Calculated properties

Within r2SCAN meta-GGA, TiAs2O7 [C2/c] is found to have a density of 4.07 g/cm^3, an E_compound − E_competing phases of -47 meV per atom and a cohesive energy (E_coh) of 4.92 eV per atom.

Within r2SCAN meta-GGA, Ti3N2H [P-3m1] is found to have a phonon-limited electrical resistivity at 300 K in the lowest-resistivity direction of 54.46 μΩ-cm.

TlMoO3 [Pm-3m] was studied in r²SCAN, for the best-conducting or the mean polarisation, where its energy ħω_pl of the lowest plasma resonance (highest-conductivity or mean polarisation) equals 1.52 eV.

Within DFT (PBEsol), LiPtH2 [P4/mmm] is found to have a ΔEf of -0.43 eV per atom.

Within r²SCAN, averaged at 300 K, K2Zr(BO3)2 [R-3m] is found to have a direction-averaged hole mass of 1.82 m0.

Within PBE, from the optical spectrum, TlPd2Te2 [I4/mmm] (wavelength: 633, thickness: 10) is found to have a plasma frequency of the conduction electrons of 4.61 eV.

Zr2Se3 [C2/m] was studied in r2SCAN meta-GGA, where its average volume per atom equals 23.2 Å^3/atom.

Within derived from r²SCAN and from Eliashberg theory (on PBEsol's linear response), Li2PdPb [F-43m] is found to have a μ₀H_c(0 K) of 4 mT.

Within DFT (PBEsol), B2 TbTl is found to have a PBEsol orientation-averaged coefficient of linear thermal expansion α at 300 K in the full quasiharmonic approximation of 17.7 10⁻⁶/K, a magnitude ratio of negative to positive mode contributions to the CTE at 300 K (PBEsol) of 0.0 % and an isentropic temperature-pressure coefficient (PBEsol, 300 K) of 8.9 K/GPa.

NiBeSi [F-43m] was studied in r2SCAN meta-GGA, where its minimum over directions of the r2SCAN phonon-limited resistivity ρ at 300 K equals 16.22 μΩ-cm, its ρ_max/ρ_min over crystal directions in r2SCAN equals 1, its r2SCAN electron-phonon resistivity at 77 K in the Ziman approximation equals 2.68 μΩ-cm, its temperature coefficient of the phonon-limited resistivity at 300 K equals 0.37 % per K, its electron transport lifetime τtr at 300 K (Drude model, r2SCAN) equals 3.9 fs and its Drude plasma frequency calculated with r2SCAN equals 8.75 eV.

AlN [Fm-3m] was studied in HSE06 hybrid DFT, where its theoretical minimum direct band gap equals 7.35 eV, its density equals 4.16 g/cm^3 and its E_compound − E_competing phases equals 145 meV per atom. When AlN (F-43m) is measured, the smallest direct gap is 5.93 eV (film, spectroscopic ellipsometry). When AlN (P63mc) is measured, the density is 3.3 g/cm³ (ceramic, AlN > 97%).

Within r²SCAN+rVV10, AgScS2 [Fd-3m] is found to have a theoretical electronic band gap of 1.51 eV.

TlBiF4 [P4/mmm] was studied in r²SCAN+rVV10, where its average volume per atom equals 17.3 Å^3/atom.

Within DFT (PBE), CaY3Si [Pm-3m] is found to have a ΔEf of -0.12 eV per atom.

Within r2SCAN meta-GGA, KTcO3 [Pm-3m] is found to have a ΔEf of -1.80 eV per atom.

Hf2CuH3 [P4/nmm] was studied in r2SCAN meta-GGA, where its net spin moment equals 0.00 μB/atom.